First-principles data

formula, symmetry, system, method, remark, result, measured
cadmium mercury zinc sulfide CdHgZn2S4, "Cm, No. 8", "neutral Hg on the Cd site, biaxially strained by +1% in the (10-10) plane, supercell of 32 atoms, pure-element chemical potentials", r2SCAN, -, ΔE_f 1.21 eV, -
ordered WS1.5Te0.5, "Pmn21, No. 31", "Te-site Br, site fraction 1/4", optB88-vdW, -, calculated largest gap near E_F 0.502 eV; calculated E_gap (HOMO-LUMO) 0.000 eV, -
MnP-type chromium monophosphide, -, -, PBEsol, -, unit-cell parameter a 5.280 Å; unit-cell parameter b 3.017 Å; c 5.889 Å; ρ 5.875 g/cm^3; mean NN distance 2.284 Å; separation of the closest pair of atoms 2.284 Å, "a = 5.366, b = 3.13, c = 5.94 Å (diffraction, on the paper's own axes), density = 5.49 g/cm³ (theoretical density)"
TiNiGe2, Pmn21, "(100) surface, 3.9 Å film", r2SCAN, -, WF 4.56 eV, -
Janus SnSSe, -, "atomically thin sheet, 3-layer slab", PBE0@PBE, -, calculated bandgap energy 2.00 eV, "SnSSe (alloy, P-3m1): band gap = 1.59 eV (nanostructure, diffuse reflectance)"
Ru2GeSi, P21, "(001) surface, 4.8 Å film", HSE03, -, WF 4.80 eV, -
lithium gallium aluminum oxide Li2GaAlO4, "C2/m, No. 12", "(010) slab, 4.3 Å thick film", HSE06@PBE, -, calculated bandgap energy 3.57 eV, -
(11-20) potassium lutetium tetrafluoride surface, "R-3m, No. 166", 5.8 Å thick film, HSE06@PBE, -, calculated bandgap energy 8.81 eV, -
GaAl3Sb4, R3m, -, PET-MAD-S 1.6+D3(BJ) (machine-learned potential), -, average volume per atom 28.9 Å3/atom, -
B2 Si1 Ti3, "P63/mmc, No. 194", "B-site N, 25% N doping", PBEsol, -, average DOS within approximately ±0.4 eV of the Fermi level 0.471 states/eV per atom, -
LaScO3, R-3c, -, PBEsol, -, highest Gamma-point phonon wavenumber of the calculated cell 690.3 cm⁻¹, -
tetragonal perovskite lead titanium oxide, -, "O-site Cl (next to 1 Ti), site fraction 1/18", rev-vdW-DF2, "doubtful: the moment doesn't fit the electron count, so bands are partly filled on this k-mesh", net spin magnetisation per cell 0.695 μB; maximum atom-resolved spin moment 0.275 μB, -
(100) beta-lithium gallium oxide surface, -, 10.8 Å thick film, PW91, doubtful: it includes the strain energy of another functional's geometry, surface energy σ 1.40 J m-2, -
hafnium titanium nickel silicide HfTi2NiSi4, "Pm, No. 6", -, PET-OMat-S (machine-learned potential), -, ΔH_f -0.51 eV/atom, -
Ge2 N4 Si1, "I-42d, No. 122", "Ge-site In, 12.5% In doping", PBEsol, -, unit-cell parameter a 6.824 Å; c 6.644 Å; avg. dopant–NN distance (4 neighbors) 2.073 Å; volume change per atom 3.180 %, -
rock-salt TaC, Fm-3m, -, PET-MAD-S 1.6 (machine-learned potential), -, average volume per atom 11.1 Å3/atom, volume = 11.04 Å³/atom (diffraction)
ordered HfTe1.5S1.5, -, "S-site Se (next to 2 Hf and 2 Te) in a sheet, 16.7% Se doping", PBE, doubtful, WF 4.76 eV, -
SnBiSbSe4, R3m, "sheet, 1 layer", vdW-DF-cx, -, calculated bandgap energy 0.65 eV, -
TiWNi4 intermetallic, "C2/m, No. 12", "(100) slab, 15.7 Å thick film", PBE, -, calculated bandgap energy 0.00 eV, -
TaNbRu2, P4/mmm, "(110) surface, 8.7 Å film", LDA, -, average DOS within approximately ±0.2 eV of the Fermi level 1.027 states/eV per atom, -
HgZnSeTe, P3m1, "(11-20) surface, 8.6 Å film", r2SCAN, -, mean NN distance 2.514 Å; slab thickness d between the centres of the outermost atoms 6.881 Å; separation of the closest pair of atoms 2.374 Å, -
calcium sulphate, "Pmn21, No. 31", "neutral Ca vacancy, 24-atom host supercell, chemical potentials taken from the elemental phases", MACE-MPA-0 (machine-learned potential), -, ΔE_f 10.18 eV, -
Ti2Ag, I4/mmm, "(001) surface, 17.9 Å film", PET-MAD-S 1.6 (machine-learned potential), -, surface energy σ 3.10 J m-2, -
alpha-quartz SiO2, P3221, -, HSE06, -, calculated largest gap near E_F 7.670 eV; calculated E_gap (HOMO-LUMO) 7.670 eV, "band gap = 9.0 eV (quartz, approximate)"
In4AlP3As2, Cm, "(010) surface, 8.3 Å film", PBEsol, -, ionization energy 5.24 eV, -
Cl2 Cs1 I1 Ti1, "P4/mmm, No. 123", -, RPBE, -, average DOS within approximately ±0.4 eV of the Fermi level 0.565 states/eV per atom; spin polarisation of the electronic states near the Fermi level 99.75 %; maximum atom-resolved spin moment 1.638 μB, -
Ga2TeSe, P63mc, "sheet, 1 layer", r2SCAN+D3(BJ), -, mean NN distance 2.497 Å; thickness t measured between outermost atomic centres 4.836 Å; unit-cell parameter a 3.919 Å, -
LaGa2 intermetallic, "Imma, No. 74", "(001) slab, 4.2 Å thick film", PBEsol, -, surface energy σ 1.23 J m-2, -
Ge1 Sb2 Se2 Te2, "R3m, No. 160", -, rev-vdW-DF2, doubtful: the gap is so narrow that the bands may be inverted, electron band mass 0.13 m0, -
indium gallium aluminum arsenide In2GaAl2As5, "R3m, No. 160", -, MACE-MPA-0 (machine-learned potential), -, G_VRH 25.82 GPa; VRH Young's modulus 68.03 GPa; elastic stiffness constant C11 104.6 GPa; elastic stiffness constant C12 43.65 GPa; elastic stiffness constant C13 35.78 GPa; elastic stiffness constant C33 118.5 GPa, -
orthorhombic germanium(II) sulfide, "Pnma, No. 62", "atomically thin sheet, 3-layer slab", rev-vdW-DF2, -, cleavage energy E_cl 0.52 J m-2, -
(101) bismuth oxyselenide surface, "I4/mmm, No. 139", 11.1 Å thick film, HSE06@PBE, -, calculated bandgap energy 2.12 eV, -